Simulation summary

Task: estimate the r2SCAN+U+rVV10 result for KNiCl3 (space group #221).
Answer: density 3.07 g/cm3

Q: What does r2SCAN+rVV10 give for Ga4SnTe4Se (space group #160)?
A: The V/N is 30.5 Å3/atom.

Task: estimate the DFT-r2SCAN result for TmBiO3 (space group #148).
Answer: density 8.33 g/cm3 and formation energy ΔEcp relative to the most competing phases 86 meV/atom

Task: estimate the r2SCAN+rVV10 result for AgBi3S5 (space group C2/m).
Answer: net spin moment 0.00 Bohr magnetons per atom

Q: What does DFT-r2SCAN give for Cs5LiS3 (space group #6)?
A: The net spin moment is 0.00 Bohr magnetons per atom.

Q: What does r2SCAN+D4 give for P3N5H4Br6 (space group #8)?
A: The net spin moment is 0.00 Bohr magnetons per atom.

Experiment gives MgMoO4 (C2/m) an optical gap of 4.97 eV (the energy at which the edge's Urbach tails converge, from 100 to 500 K, by optical absorption, on a single crystal).
Task: estimate the DFT-HSE06 result for MgMoO4 (space group Amm2).
Answer: computed minimum direct energy gap 5.90 eV, density 1.85 g/cm3 and formation energy ΔEcp relative to the most competing phases 93 meV/atom

Q: What does r2SCANh give for Rb2LiYP2 (space group #115)?
A: The net spin moment is 0.00 Bohr magnetons per atom.